Computed values

With HSE06+D3(BJ), we obtain for CrSiTe$_{3}$ (R$\bar{3}$) a maximum site-projected spin moment of 3.360 Bohr magnetons. When it is measured, the ordered moment is 2.8 μB (rhombohedral van der Waals layered, single crystal, for Cr, 2 K, isothermal magnetization).